Simulation summary

Formula  Space group  observed  Theory  Cell volume per atom [Å^3/atom]
CuF2  Pca21  CuF2 (P21/c): volume = 11.45 Å³/atom (diffraction)  r2SCAN+rVV10  11.3
Ra4SnSe2  I41/amd  -  DFT (r2SCAN)  46.8
BiHgO2Cl  Pnma  -  r2SCAN+rVV10  20.6
UIrAl  P-62m  -  DFT (r2SCAN)  19.0
KCaSb  P4/nmm  -  DFT (r2SCAN)  39.1
CsBa2BrCl4  I4/mcm  -  r2SCAN+rVV10  33.7
Ca2PtTl  Fm-3m  -  DFT (r2SCAN)  24.1
LiAl(CN2)2  Pbcn  -  DFT (r2SCAN)  9.9